Simulation summary

Nb3Mo3AgAl (No. 25), +2.4% uniaxial strain along [010], other dimensions held / LDA / calculated band gap: 0.00 eV
ZrV5CN5 (P3m1), +1% biaxial strain in the (0001) plane / PBEsol / atomic volume: 9.1 Å3/atom
ordered Si0.5Ge0.5 (No. 51), +3.6% shear strain between [010] and [100] / PBE (remark: without LO-TO splitting) / highest optical phonon frequency at Γ: 467 cm-1; vs experimental value: Si0.5Ge0.5 (diamond-type random alloy, Fd-3m): highest zone-centre phonon = 490 cm⁻¹ (film, 300 K, Raman scattering)
Ti2NiSi6 (Immm) / PBE / near-Fermi-level density of states (DOS, window half-width ≈ 0.2 eV): 0.587 states/eV per atom
Ba2CaMoO6 (No. 225) / SevenNet-0 (machine-learned potential) / lowest Γ-point phonon frequency excluding acoustic modes (imaginary reported as negative): -68.76 cm-1
In5GaN6 (Cm), -1.6% uniaxial strain along [001] / LDA / lattice parameter a: 12.71 angstrom / lattice parameter b: 3.449 angstrom / lattice parameter c: 8.043 angstrom / crystal density: 7.091 g cm⁻³ / mean nearest-neighbour (NN) spacing: 2.060 angstrom / minimum first-shell distance around N: 1.950 angstrom
BST50 (No. 8), +3% biaxial strain in the (001) plane / PBE0 / calculated band gap: 4.56 eV; vs experimental value: BaSrTi2O6 (alloy, Pm-3m): band gap = 3.46 eV (film, optical absorption edge)
ZrPtSe4 (No. 10), +1.5% uniaxial strain along [100] / PBE+D3(BJ) / longest Zr–X distance (X = first-shell neighbor): 2.687 angstrom / average strain perpendicular to the loading direction: -0.246 %